Calculations on CO2 in #119 with PBE yield a formation enthalpy of -0.87 eV per atom.

With PBEsol, we obtain for CdInAlO4 in R3m (-0.75% biaxial strain in the (0001) plane) an average volume per atom of 12.2 Å3/atom.

With r²SCAN, we obtain for TaAu7 in #229 an electronic density of states near the Fermi level (within about 0.2 eV) of 1.343 states/eV per atom.

Calculations on GeSi2O6 in #5 (-1% isotropic strain within the (001) plane) with PBE yield a d_max from Ge to its first coordination shell of 1.754 Å and a lattice strain Δd/d0 of the (001) planes of 0.368 %.

With PBEsol, we obtain for Na4AgAlSn2 in #12 (-1% [001] uniaxial strain) an average volume per atom of 25.8 Å3/atom.

Calculations on NiPb2 in #58 with PET-OMat-S (machine-learned potential) (remark: without LO-TO splitting) yield a maximum zone-center phonon frequency (no LO-TO splitting) of 207 cm-1.

With HSE06@PBE, we obtain for BIn2N3 in P3m1 a calculated direct band gap of 1.273 eV.

With PBE+D3(BJ), we obtain for TaSn2Se6 in #164 (+2% isotropic strain within the (0001) plane) a cell length a of 3.783 Å, a unit cell dimension c of 17.94 Å, a ρ of 6.664 g/cm^3, a mean nearest-neighbor separation of 2.697 Å, a smallest first-neighbour distance of selenium of 2.661 Å and a d_max from Se to its first coordination shell of 2.716 Å.

Experiment gives ZrO2 (tetragonal, P42/nmc) a smallest direct gap of 5.87 eV (film, nanostructure, 5 nm layers in Al2O3 nanolaminate, Al2O3 absorption subtracted, optical transmission and reflection). Calculations on tetragonal ZrO2 (+0.75% isotropic strain within the (110) plane) with HSE06@PBE yield a calculated direct band gap of 6.111 eV.

Calculations on Na3AuH4O4 in #8 with PBEsol yield a formation enthalpy of -1.06 eV per atom.

Calculations on HfZr5N6 in #187 with r²SCAN yield an average volume per atom of 12.0 Å3/atom.

With r²SCAN, we obtain for HfZr2Ti3N6 in Cm (-3% biaxial strain in the (001) plane) a cell length a of 15.67 Å, a b-axis length of 3.032 Å, a unit cell dimension c of 5.524 Å, a ρ of 7.901 g/cm^3, a mean nearest-neighbor separation of 2.126 Å and a smallest first-neighbour distance of nitrogen of 2.071 Å.

With PBEsol, we obtain for In2O3 in Pbcn (-3.6% uniaxial strain along [001], other dimensions held) a mean nearest-neighbor separation of 2.114 Å, a smallest first-neighbour distance of indium of 2.104 Å and a d_max from In to its first coordination shell of 2.296 Å.

In the lab, unstrained Cs2TeCl6 (Fm-3m) shows a volume of 31.69 Å³/atom (diffraction). Calculations on vacancy-ordered double perovskite Cs2TeCl6 in Fm-3m (-1% biaxial strain in the (001) plane) with CHGNet 0.3.0 (machine-learned potential) yield an average volume per atom of 35.1 Å3/atom.

In experiments on Pt2Si (I4/mmm), the formation enthalpy is -190 kJ/mol (298.15 K, calorimetry). With PBE, we obtain for Pt2Si in #62 (remark: doubtful: it includes the strain energy of another functional's geometry) a formation enthalpy of -0.59 eV per atom.

Calculations on InGaS2 in #186 with vdW-DF-cx yield a conduction-band effective mass of 0.15 m_e.

When unstrained Pb2P2O7 (P-1) is measured, the density is 6.52 g/cm³. With PBEsol, we obtain for Pb2P2O7 in P21/c (+1.5% biaxial strain in the (001) plane) a cell length a of 5.196 Å, a b-axis length of 10.31 Å, a unit cell dimension c of 7.128 Å, a ρ of 5.570 g/cm^3, a mean nearest-neighbor separation of 1.663 Å and a smallest first-neighbour distance of phosphorus of 1.518 Å.

Calculations on Ge5C7 in #8 (at 4 GPa) with LDA yield an electronic density of states near the Fermi level (within about 0.4 eV) of 0.147 states/eV per atom.

Calculations on NiCoO2 in #166 (same cell size and shape as PtCoO2) with vdW-DF yield a mean Fermi speed of 1.490 10⁵ m/s and a max. atomic spin moment ms of 0.778 Bohr magnetons.

With PBEsol, we obtain for Mn3Sn in #194 (-0.5% isotropic strain within the (0001) plane) a cell length a of 5.340 Å, a unit cell dimension c of 4.260 Å, a ρ of 8.948 g/cm^3, a mean nearest-neighbor separation of 2.487 Å, a smallest first-neighbour distance of manganese of 2.425 Å and a d_max from Mn to its first coordination shell of 2.915 Å.

In the lab, Ir (Fm-3m) shows a bulk modulus of 355 GPa (fcc, 300 K). Calculations on face-centered cubic Ir with PBEsol yield a bulk modulus K of 391 GPa.

With HSE06, we obtain for MoWTe4 in #187 a calculated E_gap of 1.13 eV.

Measurements on SiC (R3m) find a volume of 10.35 Å³/atom (diffraction). With PBE+D3, we obtain for B1 SiC an average volume per atom of 8.2 Å3/atom.

Calculations on Ba2PbSnO6 in #123 with SevenNet-0 (machine-learned potential) yield a formation enthalpy of -1.97 eV per atom.

With PBE, we obtain for Ag2Cd in #71 (-2.4% isotropic strain within the (001) plane) an electronic density of states near the Fermi level (within about 0.2 eV) of 0.306 states/eV per atom and a mean biaxial stress (tension positive) of -2.296 GPa.

With PBE, we obtain for Mg5ZnO6 in #12 (+4.5% shear, axes [001] and [010]) a conduction-band effective mass of 0.33 m_e.

Experimentally, unstrained FeCo2Si (Fm-3m) has a saturation moment per atom of 1.49 μB (bulk). With PBE, we obtain for full-Heusler FeCo2Si (+1% isotropic strain within the (001) plane) a net magnetic moment μ of 1.36 Bohr magnetons per atom.

With RPBE, we obtain for hcp Au in #194 an electronic density of states near the Fermi level (within about 0.2 eV) of 0.304 states/eV per atom and a mean Fermi speed of 13.07 10⁵ m/s.

With PBE, we obtain for InAlN2 in #166 (same cell size and shape as ScAlN2) (remark: without LO-TO splitting) a maximum zone-center phonon frequency (no LO-TO splitting) of 654 cm-1.

With PBEsol, we obtain for Cr2Tl in I4/mmm (+1.5% uniaxial strain along [001]) a cell length a of 3.016 Å, a unit cell dimension c of 9.683 Å, a ρ of 11.63 g/cm^3, a mean nearest-neighbor separation of 2.535 Å, a smallest first-neighbour distance of thallium of 2.855 Å and a d_max from Tl to its first coordination shell of 3.016 Å.

Calculations on Ba2ZrNbO6 in Fm-3m with MACE-MPA-0 (machine-learned potential) yield a lowest zone-centre optic mode frequency (negative when imaginary) of 92.86 cm-1.

Experimentally, ZnSe (P63mc) has a volume of 22.39 Å³/atom (diffraction). With PET-OMAD-S (machine-learned potential), we obtain for wurtzite ZnSe in P63mc an average volume per atom of 22.4 Å3/atom.